According to PBE+D3(BJ), YLaGeI2 [P2/m] has a bulk modulus of 26 GPa.

According to PBE+U, the (10-10) facet of cobalt trifluoride (CoF3) [R-3c] (film thickness 5.9 Å) (remark: not the ground state) has an electron affinity of 6.5 eV.

According to DFT (PBEsol), the (11-20) facet of WTaN2 [P3m1] (film thickness 9.1 Å) (remark: doubtful: the cells may differ in a second way, such as a distortion that only some of them made, so their differences needn't come from the stated change) has a surface energy of 1.3 J/m².

According to DFT (PBEsol), Ca4SiBr4 [P-43m] has a mean electron mass of 0.19 electron masses.

At the DFT (PBEsol) level, ordered Mg0.2Zn0.8O [I-4] shows a mean electron mass of 0.19 electron masses.

According to PBE+D3(BJ), a neutral Ag vacancy (site 2 of 3) in Ag3Cu5O4 [P2/m] (24-atom cell, from the pure elements) (remark: doubtful: it includes the strain energy of another functional's geometry) has a defect formation energy of 0.8 eV.

At the DFT (PBE) level, B substituting for C in Rb2PdC2 [P-3m1] (under -0.75% of biaxial strain in the (0001) plane, 1 in 12) shows a lattice constant a of 5.415 Å, a lattice constant c of 5.325 Å, a mean distance from the doped site to its nearest neighbour of 1.413 Å and a change in volume per atom of 0.447 %.

According to DFT (PBE), the (010) facet of ordered Ga0.75Al0.25P0.5As0.5 [Cm] (film thickness 8.0 Å) has an ionization potential of 5.3 eV.

According to WC, Sn3TiS4Te2Se2 [C2/m] has a calculated band gap of 0.0 eV.

At the SCAN level, the (001) facet of rock-salt yttrium nitride [Fm-3m] (film thickness 22.1 Å) shows an ionization potential of 3.4 eV.

At the DFT (PBEsol) level, the (010) facet of ordered Ta0.5Nb0.5As0.5P0.5 [Imm2] (film thickness 5.1 Å) shows a work function of 4.5 eV.

According to PBE+D3(BJ), an atomically thin sheet of Sb6SSe2Te6 [Cm] (2-layer slab) has a mean distance to the nearest neighbour of 2.914 Å, a height between the outermost atoms of 17.04 Å and a mean spacing of the layers of 9.769 Å.

According to rev-vdW-DF2, an Ag dopant on a Zn site (AgZn) (site 1 of 2) in ZnPb2O3 [P4mm] (1 out of 4) has a lattice constant a of 4.048 Å, a lattice constant c of 13.06 Å, a mean distance from the doped site to its 4 nearest neighbours of 2.144 Å and a change in volume per atom of -0.567 %.

At the DFT-LDA level, Ge3Sb2Se2STe3 [Cm] (remark: doubtful: it includes the strain energy of another functional's geometry) shows an energy of mixing from Ge3Sb2Se3Te3 and Ge3Sb2S3Te3 in the Cm structure of 8.393 meV/atom.

At the PBE+D3(BJ) level, the (110) facet of Al3PN2 [Cmc21] (film thickness 15.1 Å) shows an ionization potential of 5.7 eV.

According to DFT (PBE), the (110) facet of monoclinic yttrium niobate (film thickness 4.8 Å) has an electron affinity of 2.4 eV.

According to PBE+D3, the (0001) facet of lutetium oxide (Lu2O3) [P-3m1] (film thickness 11.3 Å) has an electron affinity of 2.6 eV. In the lab, Lu2O3 (Ia-3) shows an electron affinity of 2 eV.

At the DFT (PBEsol) level, the (100) facet of CsCNS [Pnma] (film thickness 4.0 Å) shows a mean distance to the nearest neighbour of 1.757 Å, a distance between the film's outermost nuclei of 3.774 Å and a shortest distance between two atoms of 1.191 Å.

At the PBE+D3(BJ) level, ScBi2SbSe2Te4 [Pm] shows a mean spacing of the layers of 9.864 Å.

At the DFT (PBEsol) level, the (100) facet of C54-titanium disilicide (film thickness 3.6 Å) shows a density of states within about 0.2 eV of the Fermi level of 0.650 states/eV per atom.

According to DFT-LDA, CdMgAl2Ga2O8 [Imm2] has an energy of mixing from CdMgGa4O8 and CdMgAl4O8 in the F-43m structure of 4.711 meV/atom.

According to DFT (PBE), the (10-10) facet of gallium nitride (GaN) (film thickness 11.0 Å) has a calculated smallest direct gap of 1.749 eV. In the lab, bulk GaN (P63mc) shows a band gap of 3.3 eV (298 K).

According to DFT-LDA, a neutral Ga-site vacancy (VGa) in GaBP2 [R3m] (cell size N_atoms = 28) (remark: doubtful) has a net spin moment of the cell of 0.000 μB and a largest spin moment on one atom of 0.000 μB.

At the DFT (PBE) level, the (110) facet of D03-ordered CoFe3 (film thickness 6.0 Å) shows a largest spin moment on one atom of 2.738 μB.

According to DFT (PBEsol), the (11-20) facet of zinc germanium nitride (ZnGeN2) [P3m1] (film thickness 4.8 Å) has a calculated band gap of 0.4 eV. In experiments on bulk ZnGeN2 (Pna21), the band gap is 3.42 eV (powder).

According to DFT-LDA, an atomically thin sheet of WSSe [R3m] (3-layer slab) (remark: doubtful) has an ionization potential of 4.1 eV.

At the SevenNet-l3i5 (machine-learned potential) level, ordered Hf0.5Zr0.5CoNiSi2 [C2/m] shows a shear modulus (Hill average) of 58.39 GPa, a Young's modulus (Hill average) of 159.0 GPa, a highest zone-centre vibration of the computed cell of 481.1 cm⁻¹, a Poisson's ratio (Hill average) of 0.361, a longitudinal speed of sound in a polycrystal of 5.976 km/s and a transverse speed of sound in a polycrystal of 2.784 km/s.

According to r2SCAN+D3(BJ), an atomically thin sheet of lead tetrafluoride (PbF4) [I4/mmm] (3-layer slab) has a mean electron mass of 0.76 electron masses.

According to DFT-LDA, VTa5C6 [C2/m] has a density of states within about 0.4 eV of the Fermi level of 0.344 states/eV per atom.

At the DFT-LDA level, ordered Cs0.5Rb0.5 [P4/mmm] shows a density of states within about 0.4 eV of the Fermi level of 0.953 states/eV per atom.

According to DFT (PBE), a neutral Hf-site vacancy (VHf) in ordered Hf0.5Zr0.5O2 [P21/m] (cell size N_atoms = 24) has a mean outward shift of the defect site's first shell of neighbours of 0.205 Å and a largest shift of a host atom of 0.480 Å.

According to SevenNet-0+D3(BJ) (machine-learned potential), the (0001) facet of Mo3NaSe3 [P63/m] (film thickness 11.3 Å) has a surface energy of 1.1 J/m².